First-principles data

AM05 gives Cu₄Ni [I4/m] a mean atomic volume of 11.1 A^3/atom.

rMS-RPBEl gives Au₃La₃SbP₂H₃ [R3] a mean atomic volume of 18.7 A^3/atom.

r²SCAN gives ordered Sn₀.₃₇₅Si₀.₁₂₅Ge₀.₅ [Cm] (at 1.5 GPa) a mean atomic volume of 26.3 A^3/atom.

Experiment gives GaN (P63mc) a volume of 11.52 Å³/atom (diffraction). Tersoff (force field) predicts that wurtzite GaN [P6₃mc] has a mean atomic volume of 11.4 A^3/atom.

MACE-MPA-0 (machine-learned potential) predicts that MoBa₃O₆ [C2/m] has a mean atomic volume of 17.6 A^3/atom.

HSE06 predicts that Y4ZrAl5 [P4/mmm] has a mean atomic volume of 22.4 A^3/atom.

LDA gives rock-salt BaO a mean atomic volume of 20.1 A^3/atom.

When unstrained MgO (Fm-3m) is measured, the volume is 9.35 Å³/atom (300 K, diffraction). PET-OMat-S (machine-learned potential) predicts that rock-salt MgO (+2.25% uniaxial strain parallel to [111]) has a mean atomic volume of 9.8 A^3/atom.

optB88-vdW gives IrCrTe [Cmcm] a mean atomic volume of 20.6 A^3/atom.

MACE-MPA-0 (machine-learned potential) gives ordered Ge₀.₂₅Si₀.₇₅ [I4̄2d] (+1.5% uniaxial strain parallel to [100]) a mean atomic volume of 21.2 A^3/atom.

HSE06 gives PbGa₂PdCa [I4mm] a mean atomic volume of 22.1 A^3/atom.

Measurements on unstrained Ni2V (Immm) find a volume of 11.57 Å³/atom (diffraction). r²SCAN predicts that Pt2Mo-type Ni₂V [Immm] (under biaxial strain of +1.6% in the (010) plane) has a mean atomic volume of 11.2 A^3/atom.

LDA predicts that CdAuNiSr [R3m] (under biaxial strain of +1.5% in the (112̄0) plane) has a mean atomic volume of 22.2 A^3/atom.

rVV10 gives ordered GaSe₀.₇₅S₀.₂₅ [P6₃mc] (under biaxial strain of -1.2% in the (0001) plane) a mean atomic volume of 24.5 A^3/atom.

PBEsol predicts that Au₂As [Immm] has a mean atomic volume of 19.3 A^3/atom.

PET-OMat-S (machine-learned potential) gives ordered In₀.₂₅Ga₀.₂₅Al₀.₅N [P4̄2m] (at 2.5 GPa) a mean atomic volume of 12.0 A^3/atom.